Calculated properties

PET-OMat, Reuss's bound at 300 K, on a structure that the potential relaxed and DFT didn't gives Lu [P6_3/mmc] a bulk modulus B_0 of 39 GPa. When it is measured, the bulk modulus is 47.6 GPa (CRC handbook value).

B3LYP, Reuss's bound, as under hydrostatic pressure gives AlO(OH) [Pmn21] a bulk modulus B_0 of 130 GPa. Measurements on it find a bulk modulus of 152 GPa (powder, static compression).

DFT-PBEsol predicts that NaCl-type RbI has a bulk modulus B_0 of 11 GPa. Experimentally, it has a bulk modulus of 10.52 GPa (rock salt, single crystal, 295 K, isothermal, ultrasonic pulse).

DFT (LDA) gives rutile SnO2 [P4_2/mnm] a bulk modulus B_0 of 208 GPa. Measurements on it find a bulk modulus of 218 GPa (rutile, K' fixed at 7).